Computed values

[Stillinger-Weber (force field)] ordered ZnS0.6Se0.4 (Cm, #8): volume = 21.2 Å³/atom
[vdW-DF] PbSnTe2 (P4/mmm, #123), +1.5% uniaxial strain along [100]: volume = 37.3 Å³/atom
[r2SCAN] Co3Nb2Ru3 (P-4m2, #115): volume = 13.2 Å³/atom
[rev-vdW-DF2] MoSeTe (Pmmn): volume = 23.1 Å³/atom
[PBE] GeNi2Sm (Pnma, #62): volume = 16.5 Å³/atom
[PBE] TaMo3N4 (P-3m1): volume = 10.3 Å³/atom
[PBE+D3(BJ)] zinc-blende cadmium telluride: volume = 34.3 Å³/atom; vs expt.: volume 34.01 Å³/atom (diffraction)
[PET-OMat-S (machine-learned potential)] Cu2NPPb (P4/mmm, #123), at 2 GPa: volume = 16.0 Å³/atom
[PBE] tantala (Pmmn, #59), -1% biaxial strain in the (001) plane: volume = 13.9 Å³/atom; vs expt.: unstrained Ta2O5 (Pmmm): volume 12.73 Å³/atom (diffraction)
[PBEsol] rock-salt potassium chloride: volume = 30.5 Å³/atom; vs expt.: volume 30.94 Å³/atom (diffraction)
[r2SCAN] ordered Na0.5Li0.5YS2 (P1, #1), P1 order: volume = 21.3 Å³/atom
[RPBE] ordered Sc0.5Al0.5N (P3m1, #156): volume = 12.8 Å³/atom
[PBEsol] ordered NiGe0.25Si0.75 (Amm2, #38), -0.75% biaxial strain in the (001) plane: volume = 11.6 Å³/atom
[MEAM (force field)] CoFeMn2 (P4/mmm, #123), -1% uniaxial strain along [001]: volume = 11.6 Å³/atom
[PBE+U] Ir4MgNi3O12 (Im-3, #204): volume = 10.8 Å³/atom
[PBEsol] HfN2W (P-6m2, #187): volume = 10.8 Å³/atom